Simulation summary

[LDA (VWN)] β-PbO2 (P42/mnm), +1% biaxial strain in the (110) plane: theoretical energy gap = 0.00 eV; vs experiment: unstrained PbO2 (β, P42/mnm): optical gap 1.7 eV
[M06] Mg₃CdO₄ (Pmmm): theoretical energy gap = 4.29 eV
[PBEsol] CaPbTe2 (R-3m): formation enthalpy = -0.99 eV/atom
[PET-OMat-S (machine-learned potential)] CaPt₂B₂C (I4/mmm): incompressibility = 184 GPa
[r²SCAN] HfRhSi2 (Pmn21), on the lattice of HfNiSi2: average nearest-neighbor distance = 2.464 Å, avg. NN distance at the Rh site (7 neighbors) = 2.466 Å
[WC+SOC] TiNbAl₆ (P4/mmm): average DOS within approximately ±0.2 eV of the Fermi level = 0.294 states/eV per atom
[HISS] HfNbRuZn (I4/mmm), +2.25% shear strain between [001] and [110]: average DOS within approximately ±0.2 eV of the Fermi level = 0.426 states/eV per atom, total energy per atom referenced to zero strain = 1.957 meV atom⁻¹, shear stress = 1.728 GPa
[PET-OMAD-S (machine-learned potential)] BaCu₂AlS₄ (I4̄2m) (remark: without LO-TO splitting): highest Γ-point phonon frequency = 445 cm^-1
[PBEsol0] rock-salt calcium oxide, +2% biaxial strain in the (110) plane: lowest zone-center optical phonon frequency (negative if imaginary) = 245.2 cm^-1
[PBEsol] Cd₄SSe₂Te (Pmm2): theoretical smallest direct gap = 0.412 eV
[r2SCAN0] Cd₄ZnSTe₄ (R3m), -1.5% biaxial strain in the (11-20) plane: theoretical energy gap = 2.07 eV
[mBEEF] Mo₇Cu (P4/mmm), on the lattice of Mo7Ag: average DOS within approximately ±0.2 eV of the Fermi level = 0.915 states/eV per atom
[PBEsol] Ti3InN (Pm-3m), +1.5% uniaxial strain along [001]: mean atomic volume = 14.3 Å^3/atom
[BEEF-vdW] SbTe₂ (C2/m), on the lattice of AsTe2: theoretical energy gap = 0.00 eV
[HISS] SnPtS₂Se₂ (P3̄m1), +2% biaxial strain in the (0001) plane, other dimensions held: theoretical smallest direct gap = 1.845 eV
[r²SCAN] Ba₂VO₄ (I4/mmm), +2% biaxial strain in the (100) plane: lattice constant c = 13.31 Å, crystal density = 5.924 g/cc, average nearest-neighbor distance = 2.162 Å, shortest V–neighbor distance in the first coordination shell = 1.884 Å, first-shell V bond distance (max.) = 2.057 Å, ε_zz (z normal to the (100) plane) = -1.131 %
[r²SCAN] ZnScZr₂ (P4mm): ab-plane electron-phonon resistivity at 300 K = 108.3 μΩ cm, phonon-limited resistivity along the c axis at 300 K = 232.9 μΩ cm, electron-phonon coupling strength λ = 0.903, mean free path l_e of conduction electrons at 300 K = 1.933 nm
[PBEsol] Au₄Co₃ (I4/mmm): magnetic moment = 0.74 μB per atom
[rev-vdW-DF2] Cs₂AcLaSe₄ (P2/m): formation enthalpy = -1.84 eV/atom
[PET-OMAD-S (machine-learned potential)] silver gallium selenide (P4₂/m) (remark: without LO-TO splitting): highest Γ-point phonon frequency = 275 cm^-1; vs experiment: AgGaSe2 (I-42d): highest zone-centre phonon 252.1 cm⁻¹ (polarised infrared spectroscopy)
[PBEsol] InAl2As2P (Pm): v_L (polycrystal) = 5.402 km s⁻¹, polycrystalline shear wave velocity = 2.996 km s⁻¹, elastic Debye temperature θ_D = 346.3 K
[PET-OMat-S (machine-learned potential)] CuInSn (R3̄m): formation enthalpy = -0.01 eV/atom
[r²SCAN] InGa₃AlAs₂Sb₃ (Cm), at 3 GPa (remark: without LO-TO splitting): highest Γ-point phonon frequency = 345 cm^-1
[SevenNet-0 (machine-learned potential)] Rb₂AuCuSe₂ (C2/m), +2% uniaxial strain along [001], other dimensions held: total energy per atom referenced to zero strain = 1.382 meV atom⁻¹, applied uniaxial stress (σ > 0 for tension) = 0.625 GPa